Calculated properties

Formula; Symmetry; System; measured; Functional; Mean atomic volume [Å3/atom]
orthorhombic CoTeI; Pmmn, no. 59; P = 1 GPa; -; vdW-DF2; 28.9
L12 Fe₃Pt; -; -; volume 12.97 Å³/atom (diffraction); HSE06; 13.5
tetragonal Pd₅Pt₃Si₄; I4̄2m, no. 121; -; -; HSE06; 15.3
tetragonal V₅Mo₂; I4/mmm, no. 139; P = 2.5 GPa; -; PBEsol; 13.4